DFT results

When Si₅Sn (Cmce) is calculated with r2SCAN meta-GGA, the net magnetic moment μ is 0.0 μB per atom. When La2NiO4 (I4/mmm) is calculated with r2SCAN meta-GGA, the net magnetic moment μ is 0.0 μB per atom. We ran r2SCAN meta-GGA on AlBe₂NO₂ (R3m) and found that its cell volume per atom is 7 Å³ per atom. When As₃Fe₄Si (P6₃/mmc) is calculated with r2SCAN meta-GGA, the E_f is 0.0 eV/atom. When OZr₃ (Cccm) is calculated with r2SCAN meta-GGA, the cell volume per atom is 18 Å³ per atom. As measured, OZr3 (R-3c) has a volume of 17.83 Å³/atom (diffraction). We ran the learned potential PET-MAD, at its own relaxed structure and not DFT's on Ba₂O (Ibam) and found that its mean atomic volume of the MLFF-optimized structure is 46.27 Å³ per atom, its formation energy ΔEf with structures relaxed and evaluated by a machine-learned interatomic potential is -1.880 eV/atom and its MLIP energy above competing phases (MLIP-relaxed structures) is -19 meV/atom. When HfNZn (P3) is calculated with r2SCAN meta-GGA, the mass density is 10.91 g/cm3, the energy relative to competing phases is 82 meV/atom, the cohesive energy Ec is 5.40 eV/atom and the total DOS at the Fermi energy is 0.16 per eV per atom. When IrSbZn₂ (C2/m) is calculated with PET-MAD, harmonic, on a structure that the potential relaxed and DFT didn't, the frequency of the softest zone-centre optic mode with a machine-learning interatomic potential (negative when imaginary) is -34 cm^-1, the ML-potential frequency of the top Gamma-point phonon excluding the LO shift is 266 cm^-1, the lowest cell-doubling zone-boundary phonon frequency (MLIP, imaginary modes shown as negative) is -34 cm^-1, the most negative phonon frequency (MLIP, 0 if no imaginary modes) is -34 cm^-1 and the upper limit of the phonon spectrum predicted by an ML potential is 266 cm^-1. We ran r2SCAN meta-GGA on O₄Ru₂Sr (I4₁/amd) and found that its mass density is 5.83 g/cm3 and its cohesive energy Ec is 5.21 eV/atom. We ran DFT (PBEsol) on SiTi₂Zn₃ (Fmmm) and found that its cell volume per atom is 15 Å³ per atom. When CoPd₅Si₃ (Amm2) is calculated with r2SCAN meta-GGA, the highest magnetic moment on any atom is 1.16 Bohr magnetons, the μ0M is 0.10 T, the modulus of the electron spin polarization P(EF) is 36 % and the E(lowest non-FM order) − E(FM) is 35 meV per magnetic atom. When Cu₂IrO₄ (P4₁22) is calculated with r2SCAN meta-GGA, the net magnetic moment μ is 0.4 μB per atom. When MnFe11B6 (Fmm2) is calculated with r2SCAN meta-GGA, the E_f is -0.2 eV/atom. We ran r2SCAN meta-GGA on a (110)-oriented BrCl₅Cs₂Sb surface (I4₁/amd) and found that its specific surface energy is 0.1 J m⁻². When a (310)-oriented Al₅Mn₂ surface (P4/mbm) is calculated with r2SCAN meta-GGA (remark: perhaps lowered by a distortion), the specific surface energy is 1.4 J m⁻². We ran r2SCAN meta-GGA on BaAl2Ge (Pm) and found that its E_f is -0.4 eV/atom. When Mo₃Sn₂Ti (P4/mmm) is calculated with r2SCAN meta-GGA, the highest magnetic moment on any atom is 0.89 Bohr magnetons, the μ0M is 0.00 T, the modulus of the electron spin polarization P(EF) is 0.00 % and the E(lowest non-FM order) − E(FM) is -19 meV per magnetic atom. We ran r2SCAN meta-GGA on Be₄N₄Zr (I4/m) and found that its mass density is 4.28 g/cm3, its energy relative to competing phases is 149 meV/atom, its cohesive energy Ec is 5.67 eV/atom and its total DOS at the Fermi energy is 0.02 per eV per atom. We ran r2SCAN meta-GGA on MnCoRu6 (Pmm2) and found that its highest magnetic moment on any atom is 3.47 Bohr magnetons, its μ0M is 0.00 T, its modulus of the electron spin polarization P(EF) is 0.00 % and its E(lowest non-FM order) − E(FM) is -98 meV per magnetic atom. We ran r2SCAN meta-GGA on a (22-1)-oriented AlFe₇ surface (C2/m) and found that its specific surface energy is 2.4 J m⁻². We ran r2SCAN+U on F₆FeMo (P2/m) and found that its cell volume per atom is 16 Å³ per atom. When NiN2O2F4 (P-1) is calculated with HSE06 hybrid DFT, the calculated Eg (direct) is 2.28 eV. When GeHfPt₂SiZr (P2₁/m) is calculated with r2SCAN with spin-orbit coupling, the r²SCAN bandgap Eg with SOC is 0.00 eV. When FeMoNbRu₃SnZn (P4/nmm) is calculated with DFT (PBEsol) (remark: the magnetic order is undecided), the highest magnetic moment on any atom is 0.94 Bohr magnetons, the μ0M is 0.00 T, the modulus of the electron spin polarization P(EF) is 0.00 % and the E(lowest non-FM order) − E(FM) is -1 meV per magnetic atom.